G0W0 with spin-orbit coupling gives rhombohedral BiAlO₃ a calculated band gap of 3.90 eV. In the lab, Hg1 K2 O2 (I4/mmm) shows a volume of 21.42 Å³/atom (diffraction). r²SCAN predicts that Hg1 K2 O2 (I4/mmm) has a volume of 21.2 Å³ per atom.